Calculated properties

Task: estimate the G0W0 from r²SCAN result for Ba2V3MoO4F17 in P1 (start: r²SCAN).
Answer: smallest direct energy gap from single-shot GW with r²SCAN orbitals and eigenvalues 7.50 eV and offset of the smallest direct gap above the band gap in G0W0 starting from r2SCAN 0.00 eV

Q: What does G0W0 from r²SCAN give for NaLiLu2(NO3)8 in P1?
A: The smallest direct energy gap from single-shot GW with r²SCAN orbitals and eigenvalues is 7.98 eV and the offset of the smallest direct gap above the band gap in G0W0 starting from r2SCAN is 0.00 eV.

Task: estimate the G0W0 from r²SCAN result for AlO(NO3) in F-43m.
Answer: smallest direct energy gap from single-shot GW with r²SCAN orbitals and eigenvalues 5.02 eV and offset of the smallest direct gap above the band gap in G0W0 starting from r2SCAN 0.04 eV

Task: estimate the G0W0 from r²SCAN result for cubic KSF in Fm-3m.
Answer: smallest direct energy gap from single-shot GW with r²SCAN orbitals and eigenvalues 12.97 eV and offset of the smallest direct gap above the band gap in G0W0 starting from r2SCAN 0.00 eV
Experimentally, it has an optical gap of 9.6 eV (powder, 7.3 K, exciton peak in synchrotron VUV luminescence excitation spectrum).